Calculations on the (331) surface of RbPd2 (space group Fd-3m) with r²SCAN+rVV10 yield a surface energy of 0.9 J/m^2.
With HSE06, we obtain for leiteite zinc metaarsenite a theoretical band-gap energy of 4.9 eV.
Calculations on Sr2AgO2At (space group R-3m) with DD-r²SCANH with spin-orbit coupling yield an energy by which the lowest direct gap exceeds the band gap with the DD-r2SCANH functional of 0.02 eV.
In the lab, Sr2NBr (R-3m) shows a volume of 24.37 Å³/atom (diffraction). Calculations on Sr₂NBr (strontium nitride bromide) (space group R-3m, rhombohedral) with r2SCAN yield an atomic volume of 25 A^3/atom.